Calculated properties

Compound & Symmetry & Case & Method & Remark & Result & measured \\
\hline
Pd2CuSn & Fm-3m & at 4 GPa & DFT-r2SCAN & - & density of states within about 0.2 eV of the Fermi energy 0.353 states/eV per atom; mean magnitude of the group velocity on the Fermi surface 9.927 10⁵ m/s & - \\
Mg3Lu4Al & P4/mmm & - & DFT-HSE06 & - & softest optical mode frequency at q = 0 (negative if unstable) 58.42 cm^-1 & - \\
Sr$_2$ZrO$_2$Te$_2$ & No. 139 & - & DFT-PBEsol & doubtful & mean high-frequency relative permittivity 9.329; directionally averaged long-wavelength refractive index 3.054 & - \\
Ga$_4$AlN$_2$As$_3$ & No. 44 & - & PET-MAD-S 1.6 (machine-learned potential) & without LO-TO splitting & maximum zone-center phonon frequency (no LO-TO splitting) 533 cm^-1 & - \\
Cr3Si-type V$_3$Pt & - & -2% biaxial strain in the (001) plane & DFT-r2SCAN & - & atomic volume 13.4 Å^3/atom & unstrained V3Pt (Pm-3n): volume 13.89 Å³/atom (diffraction) \\
C$_6$H$_{22}$Br$_4$N$_2$Sn & No. 2 & at 3 GPa & HSE06+D3(BJ) & - & electron effective mass 0.98 mₑ & - \\
thortveitite-type cobalt pyrophosphate & - & spins parallel & DFT (LDA) & - & atomic volume 10.2 Å^3/atom & Co2P2O7 (C2/m): volume 11.36 Å³/atom (298 K, diffraction) \\
NbPdSi & No. 62 & +1% biaxial strain in the (001) plane & DFT-r2SCAN & - & maximum distance from Pd to its first-shell neighbors 2.525 Å; lattice strain perpendicular to the (001) planes -0.858 % & - \\
scheelite-type lead tungstate & No. 88 & - & v2-sregTM & - & calculated VBM–CBM gap 3.49 eV & optical gap 4.3 eV (exciton peak from polarized reflectivity) \\
CdMn$_3$Se$_2$Te$_2$ & No. 160 & at 2 GPa & PET-OMat-S (machine-learned potential) & not the ground state & atomic volume 28.5 Å^3/atom & - \\
CrFe$_5$In$_2$ & No. 139 & - & PET-OMat-S (machine-learned potential) & - & elastic stiffness c44 69.41 GPa; polycrystalline Poisson's ratio ν (Hill average) 0.333; v$_L$ (polycrystal) 4.220 km/s; isotropic aggregate V$_S$ 2.113 km/s; Debye temperature from elastic wave velocities 292.1 K & - \\
Mn$_4$P$_3$ & No. 12 & at 6 GPa & DFT-PBEsol & doubtful: the cells may be in different spin or electronic states, so their differences needn't come from the stated change & net magnetization 0.41 μB per atom & - \\
Ba3Mn2FeO9 & P3m1 & +1.5% biaxial strain in the (0001) plane & DFT-r2SCAN & - & lattice strain perpendicular to the (0001) planes -0.310 % & - \\
Ru$_4$CuPt$_3$Al$_8$ & No. 139 & - & r2SCAN-L & doubtful: it includes the strain energy of another functional's geometry & formation enthalpy -0.82 eV per atom & - \\
SrFeAlSe4 & P4/nbm & at 3 GPa & M06-SX & - & net magnetization 0.71 μB per atom & - \\
ordered HfCoSi$_{0.5}$Ge$_{1.5}$ & No. 38 & - & DFT-r2SCAN & - & formation enthalpy -0.32 eV per atom & - \\